First-principles data

According to DFT-HSE06, Hf2GeN4 in I-42d has a mean atomic volume of 12.7 A^3/atom.
At the PET-OMat-S (machine-learned potential) level, BaYCuSe3 in Cmcm shows a mean atomic volume of 26.3 A^3/atom.
At the optB86b-vdW level, BaSrPdSi in R3m shows a mean atomic volume of 34.2 A^3/atom.
At the SevenNet-l3i5+D3(BJ) (machine-learned potential) level, Rb3K3Hg3Te2Se in Imm2 (at 2 GPa) (remark: doubtful: it relaxed to a cell whose proportions differ from the given one's by over 8%) shows a mean atomic volume of 32.6 A^3/atom.
At the DFT-HSE06 level, La2AlTe in Cmcm shows a mean atomic volume of 32.1 A^3/atom.
According to PET-OMat-S+D3(BJ) (machine-learned potential), Sn3PtS6Se2 in P3m1 (+2.4% uniaxial strain along [11-20]) has a mean atomic volume of 22.3 A^3/atom.
According to DFT-PBEsol, tiemannite (mercury selenide) has a mean atomic volume of 29.0 A^3/atom. Measurements on HgSe (F-43m) find a volume of 28.15 Å³/atom (diffraction).
At the DFT-PBEsol level, Na2SrPbCl6 in R3 shows a mean atomic volume of 28.2 A^3/atom.
At the DFT-PBEsol level, Ba2NH in P-3m1 shows a mean atomic volume of 21.9 A^3/atom. Experiment gives Ba2NH (R-3m) a volume of 23.97 Å³/atom (293 K, diffraction).
At the TPSS level, Li2MgGeSe3S in P1 shows a mean atomic volume of 23.9 A^3/atom.
According to rSCAN, B1 gallium nitride (+2% [001] uniaxial strain) has a mean atomic volume of 9.5 A^3/atom. Experimentally, unstrained GaN (P63mc) has a volume of 11.52 Å³/atom (diffraction).
At the MACE-MPA-0 (machine-learned potential) level, MnFe2Pt in I4/mmm (remark: not the ground state; doubtful: it relaxed to a cell whose proportions differ from the given one's by over 8%) shows a mean atomic volume of 13.0 A^3/atom.
At the SevenNet-l3i5 (machine-learned potential) level, Si5CGe4 in R3m (-3% uniaxial strain along [0001]) shows a mean atomic volume of 19.4 A^3/atom.
At the DFT-PBEsol level, Al2Si2S3O3 in P1 shows a mean atomic volume of 14.3 A^3/atom.
According to PBEsol+D3(BJ)-ATM, magnesium gallium selenide in P-42m has a mean atomic volume of 23.9 A^3/atom.
According to DFT-HSE06, Pb2CdSnTe4 in R3m (+2% [0001] uniaxial strain) has a mean atomic volume of 32.7 A^3/atom.